[RPBE] YGaO3 (R-3), R-3 order with 43% unlike pairs (remark: doubtful: it includes the strain energy of another functional's geometry): formation enthalpy = -2.48 eV/atom
[DFT (PBE)] ordered Mg₀.₅Zn₀.₅S₀.₅Se₀.₅ (No. 156), +3% biaxial strain in the (0001) plane: a-axis length = 4.154 Å, cell length c = 6.504 Å, density = 3.429 g/cm³, mean nearest-neighbor separation = 2.477 Å, d_min(Se–first shell) = 2.483 Å, longest Se–neighbour distance in the first coordination sphere = 2.559 Å
[DFT (PBEsol)] IrCoAl₂ (No. 139): DOS near EF (about ±0.2 eV) = 0.388 states/eV per atom
[DFT (PBEsol)] ordered In₀.₂₅Ga₀.₇₅P (No. 160), +2.4% biaxial strain in the (11-20) plane: a-axis length = 3.977 Å, cell length c = 39.48 Å, density = 4.203 g/cm³, mean nearest-neighbor separation = 2.405 Å, d_min(P–first shell) = 2.382 Å, longest P–neighbour distance in the first coordination sphere = 2.584 Å
[vdW-DF-cx] Ti2VMoSi4 (Pmm2): DOS near EF (about ±0.2 eV) = 0.607 states/eV per atom
[PBE0@PBE] ordered PdTe₀.₅Se₀.₅S, sheet, -1% biaxial strain in its plane: theoretical bandgap energy = 2.75 eV
[PET-OMAD-S (machine-learned potential)] Li₂AgSn (No. 225): Voigt–Reuss–Hill shear modulus = 18.83 GPa, Hill-averaged Young's modulus = 49.68 GPa, c11 = 50.63 GPa, c12 = 43.31 GPa, c44 = 46.69 GPa, Poisson's ratio (Voigt–Reuss–Hill average) = 0.319
[DFT (PBE)] alpha-gallium orthophosphate (No. 152), -2.4% biaxial strain in the (0001) plane: average volume per atom = 13.1 Å3/atom; vs measured: unstrained GaPO4 (P3121): volume 12.74 Å³/atom (293 K, diffraction)
[MACE-MPA-0 (machine-learned potential)] Sb₂FeAlO₆ (No. 12) (remark: without LO-TO splitting): highest-frequency Γ mode without LO–TO splitting = 705 1/cm
[PET-OMat-S (machine-learned potential)] RbSnBr3 (Pm-3m): bulk modulus B0 = 19 GPa
[DFT (PBEsol)] rubidium aluminate (RbAlO₂) (No. 227), +2.4% biaxial strain in the (001) plane, other dimensions held: strain energy = 10.75 meV/atom, average of the two in-plane principal stresses (tension taken as positive) = 4.423 GPa
[DFT-LDA] NbMoSe₃S (No. 156), -3% biaxial strain in the (0001) plane: electronic density of states at the Fermi level N(EF) = 0.517 states/eV per atom
[r2SCAN meta-GGA] La₂FeScO₆ (No. 123) (remark: doubtful: it includes the strain energy of another functional's geometry): formation enthalpy = -3.12 eV/atom
[PBE+D3(BJ)] SiO2 (P6222), +1.5% biaxial strain in the (10-10) plane: theoretical bandgap energy = 5.48 eV; vs measured: unstrained SiO2 (amorphous, fused silica): band gap 9.0 eV (298 K)
[DFT (PBEsol)] NbNiSi (No. 216): DOS near EF (about ±0.2 eV) = 0.933 states/eV per atom, mean Fermi speed = 3.124 10⁵ m/s
[revTPSS] GeSb2S4, sheet (remark: doubtful): ionization energy = 5.00 eV